Calculated properties

C10H8As3O6Nb [C2]; HSE12; computed smallest direct gap: 2.816 eV
Be2Cd3Se4Te [Imm2]; HSE06; computed smallest direct gap: 1.501 eV
trigonal CsGeBiCl<sub>6</sub> [P312]; r2SCAN; computed smallest direct gap: 3.497 eV
R-Nb2O5 [C2/m]; MGGAC; computed smallest direct gap: 3.600 eV; vs experiment: Nb2O5 (orthorhombic, Pbam): band gap 3.5 eV
LaTaO4 [Cmc21], +3% uniaxial strain along [100], other dimensions held; PBEsol; computed smallest direct gap: 3.273 eV
Cd4HgS4Te [Cm]; r2SCAN; computed smallest direct gap: 0.551 eV
orthorhombic H<sub>3</sub>GaNF<sub>3</sub> [Aem2], +0.75% biaxial strain in the (010) plane; r2SCAN; computed smallest direct gap: 6.381 eV
rhombohedral Na<sub>2</sub>Li<sub>2</sub>SrP<sub>2</sub> [R-3m]; HSE06; computed smallest direct gap: 1.936 eV
tetragonal Cu<sub>2</sub>CaSiTe<sub>4</sub> [I-42m]; B3LYP; computed smallest direct gap: 2.267 eV
BaOsGeO6 [P312], +3.6% shear strain between [1-100] and [11-20]; MS-B86bl (remark: doubtful: the gap is so narrow that the bands may be crossed or inverted); computed smallest direct gap: 0.225 eV
tetragonal Hf<sub>2</sub>GeSiO<sub>8</sub> [P-4m2], +1% biaxial strain in the (001) plane; HSE06@PBE; computed smallest direct gap: 4.865 eV
monoclinic NiCl<sub>2</sub> [P2<sub>1</sub>/c], on the lattice of PdCl2; r²SCAN+rVV10; computed smallest direct gap: 0.519 eV; vs experiment: unstrained NiCl2 (R-3m): band gap 4.7 eV
monoclinic FeNb<sub>2</sub>S<sub>6</sub> [Cm], +0.8% uniaxial strain along [010]; HSE06+D3; computed smallest direct gap: 1.886 eV; energy relative to the unstrained cell: 0.460 meV/atom; uniaxial stress, positive in tension: 1.148 GPa
rhombohedral SrAl<sub>2</sub>TiO<sub>6</sub> [R32], on the lattice of SrAl2ZrO6; LDA; computed smallest direct gap: 1.914 eV
CuAlSiTe4 [I-4]; HSE06; computed smallest direct gap: 2.248 eV; shear modulus (Hill average): 20.23 GPa; Young's modulus (Hill average): 50.41 GPa; elastic constant C11: 52.16 GPa; elastic constant C12: 16.62 GPa; elastic constant C13: 27.88 GPa
orthorhombic AgC<sub>6</sub>F<sub>5</sub> [Cmcm], +3.38% shear strain between [001] and [100]; GW (G0W0@r²SCAN); computed smallest direct gap: 5.486 eV
TlNaCdS2 [P2/c]; GW (G0W0@r²SCAN); computed smallest direct gap: 2.740 eV
rhombohedral Sc<sub>3</sub>InO<sub>6</sub> [R3]; WC; computed smallest direct gap: 3.917 eV
InAl4P4As [I-4], on the lattice of GaAl4P4As; HSE06; computed smallest direct gap: 2.748 eV
monoclinic Al<sub>2</sub>Ga<sub>2</sub>S<sub>5</sub>Se [C2], -0.75% biaxial strain in the (001) plane; r2SCAN; computed smallest direct gap: 1.712 eV
rhombohedral Hf<sub>2</sub>SnSe<sub>6</sub> [R-3]; HSE06+D3; computed smallest direct gap: 1.438 eV
monoclinic C<sub>10</sub>H<sub>4</sub>N<sub>2</sub>S<sub>2</sub> [P2<sub>1</sub>/c], +3% biaxial strain in the (010) plane, other dimensions held; LDA; computed smallest direct gap: 1.960 eV
orthorhombic In<sub>4</sub>AlP<sub>3</sub>As<sub>2</sub> [Imm2]; r²SCAN50; computed smallest direct gap: 3.333 eV; median energy of the optical transitions: 6.952 eV
tetragonal CuAlBr<sub>4</sub> [I-4], on the lattice of CuGaBr4; B1WC; computed smallest direct gap: 4.040 eV; vs experiment: unstrained CuAlBr4 (P-42c): optical gap 4.39 eV (powder, diffuse reflectance onset)